First-principles data

With DFT (PBEsol), we obtain for RuAuF6 (R-3) an average volume per atom of 14.4 Å3/atom.

Calculations on Te (Pm-3m) with vdW-DF2 yield an average volume per atom of 37.0 Å3/atom. Experiment gives Te (P3121) a volume of 33.94 Å³/atom (diffraction).